First-principles data

| Crystal | Symmetry | System | experimental value | Method | Remark | Result |
|---|---|---|---|---|---|---|
| Al2Te5 | C2/m, #12 | - | a = 13.593, b = 4.153, c = 9.839 Å (cell quoted from ICSD 78941, on the paper's own axes) | HSE06+D3 | - | unit-cell edge length a 13.95 Å; b 4.143 Å; c 10.03 Å; ρ 4.984 g/cm³; ⟨d_NN⟩ 2.653 Å; conventional-cell β 127.3 degrees |
| Ca2NiZn7 | P-4m2, #115 | neutral zinc vacancy (site 1 of 5), 30-atom supercell | - | hybrid DFT (HSE06) | - | density of states within about 0.4 eV of the Fermi energy 0.345 states/eV per atom |
| (100)-oriented Ti3MoC4 surface | I4/mmm, #139 | t_film = 8.6 Å | - | hybrid DFT (HSE06) | - | calculated bandgap energy 0.00 eV |
| HfPd2Si2 | I4/mmm, #139 | - | - | DFT (r2SCAN) | - | average volume per atom 15.6 A^3/atom |
| Sr2NiPt5Ga8 | Cm, #8 | middle pair | - | DFT (PBEsol) | - | density of states within about 0.4 eV of the Fermi energy 0.447 states/eV per atom |
| InGaPAs | Pmm2 | - | - | LAK | doubtful: it includes the strain energy of another functional's geometry | ΔH_f -0.45 eV per atom |
| Fr3LuF6 | I4/m, #87 | neutral fluorine vacancy (4-fold site), 30-atom supercell | - | r2SCAN+D3(BJ) | - | calculated largest gap near E_F 4.102 eV; calculated energy gap between occupied and unoccupied states 0.418 eV |
| HfZrTa2Se8 | Cm, #8 | antimony on the selenium site (site 6 of 8), 1 of 16 replaced | - | hybrid DFT (HSE06) | - | density of states within about 0.4 eV of the Fermi energy 0.294 states/eV per atom |
| In4Ga3AlP8 | Pm, #6 | neutral antisite gallium on the phosphorus sublattice (site 6 of 8), 32-atom supercell | - | hybrid DFT (HSE06) | - | calculated largest gap near E_F 0.684 eV; calculated energy gap between occupied and unoccupied states 0.000 eV |
| (101)-oriented Ag2Cu5 surface | I4/mmm, #139 | t_film = 8.2 Å | - | hybrid DFT (HSE06) | - | density of states within about 0.2 eV of the Fermi energy 0.265 states/eV per atom |
| Ti2ZnN | P63/mmc, #194 | boron on the nitrogen site, 1 of 8 replaced | - | hybrid DFT (HSE06) | doubtful: it includes the strain energy of another functional's geometry | substitutional energy 2.94 eV |
| NbW3S7Se | Cm | As substituting for S (site 4 of 7), 1 in 14 | - | HSE12 | - | density of states within about 0.4 eV of the Fermi energy 0.178 states/eV per atom |